DFT results

Hf2GeO6 in Immm, no. 71 by mBJ (remark: doubtful) => directional harmonic mean hole mass ⟨1/m_h*⟩⁻¹ 1.174 m₀
TiSnTaSe6, 2D sheet by r2SCAN => average nearest-neighbor distance 2.552 Å, separation of the outermost nuclei along the surface normal 3.032 Å, lattice parameter a 6.493 Å, mean bond length between the Se site and its 3 nearest neighbours 2.648 Å
PdSeO3, 2D sheet by PBE => theoretical direct gap E_g,dir 1.387 eV
Ti3GaN4 in Pm-3m by PBE => mean atomic volume 9.8 Å³ per atom
Ca2AuAs in Fm-3m, -3% biaxial strain in the (110) plane by PBEsol => ΔE vs. the undeformed cell 16.32 meV/atom, direction-averaged in-plane stress σ_ip (positive for tension) -4.002 GPa
PdNi3Sn4 in Pm, no. 6, +1% (100) biaxial strain by LDA => mean atomic volume 16.7 Å³ per atom
ordered Sr0.5Ca0.5RuO3 in I-42m, no. 121 by PBEsol => DOS near E_F (about ±0.2 eV) 0.591 states/eV per atom, spin polarization around the Fermi energy -20.12 %
Ti2Rh3Co3 in P-4m2, no. 115, +0.5% (001) biaxial strain by PBE => lattice parameter a 3.737 Å, c 7.436 Å, ρ_calc 9.296 g cm⁻³, average nearest-neighbor distance 2.602 Å, minimum first-shell distance around Ti 2.588 Å, distance from Ti to its farthest first-shell neighbor 2.684 Å
SiO2 in C2, no. 5 by PBE => mean atomic volume 17.5 Å³ per atom; vs experiment: SiO2 (P3121): volume 12.62 Å³/atom (diffraction)
Cu2OSe in P-4m2, no. 115, +1.6% (001) biaxial strain by PBE => lattice parameter a 3.304 Å, c 5.810 Å, ρ_calc 5.812 g cm⁻³, average nearest-neighbor distance 2.113 Å, minimum first-shell distance around Cu 2.014 Å, distance from Cu to its farthest first-shell neighbor 2.014 Å
TiAs in P63/mmc, no. 194, +2% (0001) biaxial strain by PBEsol => theoretical VBM–CBM gap 0.00 eV
RhCoCuNi in Pmm2, no. 25, ordered Pmm2 structure with 50% unlike-atom pairs by AM05 => DOS near E_F (about ±0.4 eV) 1.334 states/eV per atom, spin polarization around the Fermi energy -50.03 %, maximum local spin moment 1.832 μ_B